Compound  Space group  System  Functional  Remark  Result  observed
triclinic C₂₈H₂₆N₄S₄  P1̄  at p = 4.5 GPa  HSE06+D3(BJ)  doubtful: the cell isn't fully relaxed  calculated band gap 1.06 eV  -
tetragonal Zn₆IrPt  P4/mmm  -  DFT-LDA  -  average DOS within approximately ±0.2 eV of the Fermi level 0.285 states/eV per atom  -
N-Nb2O5  C2/m  -1.5% biaxial strain in the (100) plane  GGA-PBEsol  -  volume per atom 13.8 A^3/atom  unstrained Nb2O5 (C2/c): volume 11.91 Å³/atom (diffraction)
tetragonal MgAu₂GeSe₄  I4̄2m  -  r²SCAN  -  ΔHf -0.39 eV per atom  -
rhombohedral Y₂CoTiO₆  R3̄  -  PET-OMat-S (machine-learned potential)  -  lowest Γ-point phonon frequency excluding acoustic modes (imaginary reported as negative) 88.24 1/cm  -
Hg7Se5Te2  R3m  -  r²SCAN  -  unit cell dimension a 4.460 Å; cell parameter along the c axis 76.42 Å; volumetric mass density 7.774 g/cc; average distance from each atom to its closest neighbor 2.700 Å; shortest Te–neighbor distance in the first coordination shell 2.798 Å; longest center-to-vertex distance in the Te coordination polyhedron 2.841 Å  -
monoclinic Ca₂W₂N₅  C2/m  -  PET-OMAD-S (machine-learned potential)  -  bulk modulus B0 133 GPa  -
SrAgAl3Ga3  P4mm  -0.5% biaxial strain in the (100) plane  r²SCAN  -  cell parameter along the c axis 7.991 Å; volumetric mass density 4.989 g/cc; average distance from each atom to its closest neighbor 2.685 Å; shortest Ag–neighbor distance in the first coordination shell 2.604 Å; longest center-to-vertex distance in the Ag coordination polyhedron 2.668 Å; out-of-plane strain ε⊥ for the (100) orientation 0.406 %  -
Ga3Al2As2Sb3  I-4m2  -  MACE-MPA-0 (machine-learned potential)  -  bulk modulus B0 54 GPa  -
TiMoS2Se2  P3m1  +3% uniaxial strain along [11-20]  rVV10  -  average DOS within approximately ±0.2 eV of the Fermi level 0.325 states/eV per atom; energy relative to the unstrained structure 6.794 meV/atom; axial stress under uniaxial loading (tensile positive) 3.572 GPa  -
rhombohedral CdLi₄As₂  R3̄m  -  GGA-PBEsol  -  calculated band gap 0.00 eV  -
orthorhombic CoNi₃Si₈  Cmmm  +1.5% biaxial strain parallel to (010)  GFN1-xTB (tight binding)  -  volume per atom 14.6 A^3/atom  -
tetragonal Ge₂SiN₄  I4̄2d  +2% [001] uniaxial strain  PBEsol+D3(BJ)  -  calculated smallest direct gap 2.837 eV  -
ZnBr2  I-42d  -  GGA-PBEsol  -  volume per atom 29.6 A^3/atom  ZnBr2 (I41/acd): volume 29.42 Å³/atom (diffraction)
fcc copper  -  +3% [001] uniaxial strain  DFT-LDA  -  volume per atom 11.0 A^3/atom  unstrained Cu (Fm-3m): volume 11.81 Å³/atom (diffraction)
rhombohedral Fe₄CoGe₂  R3̄m  -  r²SCAN  -  net spin moment 1.42 μ_B/atom  -
rhombohedral Sc₄PtNi₂Ge  R3̄m  -  r²SCAN  -  ΔHf -0.78 eV per atom  -
monoclinic ZrTiAs₂Se₂  C2/c  -  vdW-DF-cx  doubtful: it includes the strain energy of another functional's geometry  ΔHf -1.09 eV per atom  -
Ca2Pd4As3Sb  P-4m2  -  PET-OMat-S (machine-learned potential)  -  ΔHf -0.71 eV per atom  -
orthorhombic Sr₂IrRhZn₄  Amm2  +2.25% shear deformation between [001] and [100]  HISS  -  calculated band gap 0.00 eV  -
Ga2Te5  I4/m  -  evGW0@r2SCAN  -  calculated band gap 1.80 eV  Ga2Te5 (I4/m): smallest direct gap 1.36 eV (film, optical absorption corrected for scattering)
orthorhombic ScWCo  Imma  -  GGA-PBEsol  -  volume per atom 15.5 A^3/atom  -
orthorhombic SrLi₂Pd  Cmcm  -  r²SCAN  -  ΔHf -0.32 eV per atom  -
trigonal SrRuFeO₆  P312  -  HSE  -  net spin moment 0.67 μ_B/atom  -
tetragonal Sr₂CuSO₆  I4/m  -  r²SCAN  -  ΔHf -1.88 eV per atom  -
trigonal Co₂Ga₂Sn  P3̄m1  -  HSE  -  ΔHf 0.09 eV per atom  -
trigonal In₂Al₆As₇Bi  P3m1  -  DFT-LDA  -  average DOS within approximately ±0.4 eV of the Fermi level 0.148 states/eV per atom  -
hexagonal KBaBi  P6̄2m  -  r²SCAN  -  C13 12.76 GPa; C33 42.23 GPa; C44 13.81 GPa; VRH Poisson's ratio 0.254; polycrystalline longitudinal sound velocity 2.785 km s⁻¹; transverse acoustic velocity vT in polycrystalline form 1.599 km s⁻¹  -
tetragonal Y₅NiSe₄  I4/m  -  r²SCAN  -  C33 176.5 GPa; C44 34.66 GPa; VRH Poisson's ratio 0.271; polycrystalline longitudinal sound velocity 4.675 km s⁻¹; transverse acoustic velocity vT in polycrystalline form 2.620 km s⁻¹; Debye temperature from elastic constants 301.5 K  -
Li2CaMgF6  R3  -  SevenNet-l3i5 (machine-learned potential)  -  ΔHf -3.42 eV per atom  -
trigonal Fe₃Pt₂  P3̄m1  -  MACE-MPA-0 (machine-learned potential)  -  ΔHf 0.15 eV per atom  -
monoclinic Cd₄HgS₄Te  Cm  -0.8% biaxial strain parallel to (001)  GGA-PBEsol  -  volume per atom 26.4 A^3/atom  -